Calculated properties

We ran PET-MAD-S 1.6 (machine-learned potential) on ordered Zr$_{0.5}$Ti$_{0.5}$PtSi$_2$ (Pm) and found that its modulus of rigidity (Hill average) is 59.66 GPa, its E$_{VRH}$ is 158.0 GPa, its VRH Poisson's ratio is 0.324, its aggregate compressional wave velocity V$_P$ is 5.102 km s⁻¹, its polycrystalline shear wave velocity is 2.602 km s⁻¹ and its Debye temperature Θ$_D$ from the average sound velocity is 351.1 K.
We ran GGA-PBE on Si$_3$Ge$_2$Sn (P3m1) (uniaxially strained by +1.5% along [1$\bar{1}$00]) and found that its elastic strain energy is 1.589 meV per atom and its uniaxial normal stress (compression negative) is 1.552 GPa.
We ran GGA-PBE on PtPdF$_8$ (C2) and found that its volume per atom is 13.6 A^3/atom.
We ran GGA-PBE on ordered Ga$_{0.75}$Al$_{0.25}$Sb (P$\bar{4}$m2) and found that its elastic stiffness constant C$_{44}$ is 34.97 GPa, its VRH Poisson's ratio is 0.243, its empirically predicted hardness H$_V$ is 4.236 GPa, its aggregate compressional wave velocity V$_P$ is 4.066 km s⁻¹, its polycrystalline shear wave velocity is 2.370 km s⁻¹ and its Debye temperature Θ$_D$ from the average sound velocity is 251.7 K.
We ran GGA-PBE on HfZrSnS$_6$ (P3m1) (under 2 GPa pressure) and found that its volume change is -2.670 %.
When MgSe (zincblende, F-43m) is measured, the band gap is 4.0 eV. When B4 magnesium selenide is calculated with GW (G0W0@PBE), the computed E$_g$^dir is 3.930 eV.
Experimentally, unstrained W0.5Mo0.5S2 (alloy, P63/mmc) has a band gap of 1.4 eV (photoluminescence at ambient conditions). When ordered W$_{0.5}$Mo$_{0.5}$S$_2$ (P$\bar{6}$m2) (+5.4% [1$\bar{1}$00]/[0001] shear strain) is calculated with DFT-LDA, the computed band-gap energy is 0.76 eV.
We ran r2SCAN meta-GGA on LuAu$_3$Al$_7$ (R$\bar{3}$c) (+1% uniaxial deformation along [11$\bar{2}$0], cell otherwise fixed) and found that its D(E) averaged from about 0.4 eV below to about 0.4 eV above E$_F$ is 0.180 states/eV per atom, its elastic strain energy is 0.975 meV per atom and its uniaxial normal stress (compression negative) is 1.751 GPa.
We ran GGA-PBE on copper cobalt sulfide (Fd$\bar{3}$m) ((001)-plane biaxial strain: +1.6%, cell clamped out of plane) and found that its average nearest-neighbor distance is 2.271 angstrom, its minimum first-shell distance around S is 2.266 angstrom and its distance from S to its farthest first-shell neighbor is 2.300 angstrom.
When a 2D sheet of Sn$_2$GeMgO$_4$ is calculated with r2SCAN+rVV10 (remark: doubtful), the IP is 4.82 eV.
When iridium is calculated with GGA-PBE, the D(E) averaged from about 0.2 eV below to about 0.2 eV above E$_F$ is 0.964 states/eV per atom.
When glaserite K$_{1.5}$Na$_{0.5}$SO$_4$ ((10$\bar{1}$0)-plane biaxial strain: +2.4%, cell clamped out of plane) is calculated with PET-OMAD-S (machine-learned potential), the elastic strain energy is 3.817 meV per atom and the ⟨σ$_∥$⟩ (tension positive) is 1.615 GPa.
When CuCrTe2 (P-4m2) (+1% uniaxial strain along [100]) is calculated with GGA-PBEsol, the volume per atom is 26.1 A^3/atom.
When Ge2BiSbTe5 (R3m) is calculated with optB88-vdW, the modulus of rigidity (Hill average) is 14.06 GPa, the E$_{VRH}$ is 36.32 GPa, the elastic stiffness constant C$_{11}$ is 61.46 GPa, the elastic stiffness constant C$_{12}$ is 21.44 GPa, the elastic stiffness constant C$_{13}$ is 17.22 GPa and the elastic stiffness constant C$_{33}$ is 36.72 GPa.
When AuI (P42/ncm) is calculated with GW (G0W0@PBE), the computed E$_g$^dir is 2.700 eV.
When ordered Sn$_{0.25}$Ge$_{0.75}$Se (Pm) is calculated with GW (G0W0@PBE), the computed E$_g$^dir is 1.095 eV.
We ran MACE-MPA-0 (machine-learned potential) on Hf3TiO8 (Cmmm) and found that its volume per atom is 10.5 A^3/atom.
We ran PET-OMat-S (machine-learned potential) on FeCo$_6$Ni$_5$ (P3m1) and found that its volume per atom is 10.9 A^3/atom.
We ran GGA-PBE on NiAl (R-3m) (-0.8% biaxial strain in the (0001) plane) and found that its D(E) averaged from about 0.2 eV below to about 0.2 eV above E$_F$ is 0.416 states/eV per atom, its average Fermi velocity is 6.121 10⁵ m/s, its elastic strain energy is 1.465 meV per atom and its ⟨σ$_∥$⟩ (tension positive) is -2.319 GPa.
When LaFeS$_3$ (Pm$\bar{3}$m) is calculated with HSE03, the largest on-site spin moment is 3.806 Bohr magnetons.
When Li2CuO2 (C2/c) (-1.5% uniaxial strain along [100]) is calculated with WC, the D(E) averaged from about 0.2 eV below to about 0.2 eV above E$_F$ is 0.596 states/eV per atom.
We ran GGA-PBEsol on PdAgCu$_2$ (P4/mmm) ((001) plane strained biaxially by +1.5%) and found that its volume per atom is 13.5 A^3/atom.
We ran WC on Ag$_2$CoAl (Fm$\bar{3}$m) and found that its computed band-gap energy is 0.00 eV.
When titanium monosilicide (Cmmm) ((001) plane strained biaxially by -3%) is calculated with DFT-LDA, the D(E) averaged from about 0.2 eV below to about 0.2 eV above E$_F$ is 0.506 states/eV per atom.